DFT results

With HSE06, we obtain for the La2AuZnSi2(11-20) surface (P-6m2) (6.4 Å slab) a computed band gap of 0.0 eV.
Calculations on the Co5Pd(10-10) surface (P-3m1) (8.8 Å slab) with HISS (remark: doubtful: the cells may be in different spin or electronic states, so their differences needn't come from the stated change) yield a vacuum work function of 4.2 eV.
Calculations on Ga4Al3As7 (Imm2) with r2SCAN+D3(BJ) yield a computed largest energy gap near the Fermi level of 1.541 eV and a computed E_LUMO − E_HOMO of 1.541 eV.
With r2SCAN, we obtain for a neutral La antisite on the Ag site in La4Ag2O (I4/mmm) (35-atom supercell) an electronic density of states near the Fermi level (within about 0.4 eV) of 0.825 states/eV per atom.
Calculations on a Pb substitutional on Ag (next to 5 Ag and 7 Au) in Au7Ag5 (C2/m) (on 1 of 15 sublattice sites) with MACE-MPA-0 (machine-learned potential) yield a substitutional energy of 0.4 eV.
With r2SCAN, we obtain for a neutral missing W atom (site 2 of 2) in W3Pt11 (Pm) (Pt-rich limit, 28-atom supercell) an energy of formation of 0.9 eV.
Calculations on a Sb substitutional on Zn in BaZnSe2 (P42/m) (on 1 of 8 sublattice sites) with PBEsol yield a substitutional energy of 1.9 eV.
With r2SCAN+SOC, we obtain for LaIr2SnSb (P4/nmm) an E_f of -0.7 eV/atom.
Calculations on a Br substitutional on Te (site 2 of 3) in HfPd2Te6 (P-3m1) (on 1 of 24 sublattice sites) with optB88-vdW yield an electronic density of states near the Fermi level (within about 0.4 eV) of 0.445 states/eV per atom.
With r2SCAN, we obtain for a Ta substitutional on Nb (15-fold site) in Nb5AlSn2 (C2/c) (on 1 of 20 sublattice sites) (remark: doubtful: the cells may differ in a second way, such as a distortion that only some of them made, so their differences needn't come from the stated change) an electronic density of states near the Fermi level (within about 0.4 eV) of 0.570 states/eV per atom.
With r2SCAN+rVV10, we obtain for a Ga substitutional on W (site 2 of 3) in NbW3Se4Te4 (P3m1) (on 1 of 9 sublattice sites) a lattice parameter a of 3.484 Å, a c of 27.14 Å, a ⟨d⟩ from the doped site to its 6 NNs of 2.780 Å and a relative change in volume per atom of 1.668 %.
With optB88-vdW, we obtain for the CaTiN2(100) surface (Pmmn) (9.0 Å slab) an ionization potential of 4.0 eV.
When MgZnO2 (alloy, P63mc) is measured, the band gap is 4.5 eV (film). With LDA, we obtain for the MgZnO2(100) surface (Pmmn) (7.5 Å slab) a computed smallest direct gap of 0.681 eV.
With MS-PBEl, we obtain for the Nb2MoNi(110) surface (P4/mmm) (9.1 Å slab) a vacuum work function of 4.4 eV.
With HSE06, we obtain for Ru2PtCuAl2 (P4/mmm) a computed band gap of 0.0 eV.
With r2SCAN, we obtain for a neutral missing Hf atom in Hf2TiCN2 (P-3m1) (24-atom supercell) an average outward breathing displacement of the defect's nearest neighbours of 0.098 Å and a largest atomic shift in the host crystal of 0.124 Å.